1. 1T-tantalum diselenide: r²SCAN+rVV10 exfoliation energy 23.52 meV/Å²
2. InZn3CuS5 (P1, triclinic): DFT-r2SCAN computed band gap 1.30 eV
3. RhRu6Ta5 (Immm, orthorhombic), pH: 7: a Pourbaix diagram (r²SCAN, with tabulated energies of ions and oxides) driving force to decompose in water at pH 7 and 1.23 V 5.23 eV per atom, share of its atoms other than O and H that dissolve or leave as gas at pH 7 and 1.23 V 0.00 %, volume of the solids with oxygen that it turns into at pH 7 and 1.23 V, over its own 2.3
4. CdPt5P (P4/mmm, tetragonal), (113) slab: DFT-r2SCAN surface energy 1.51 J/m²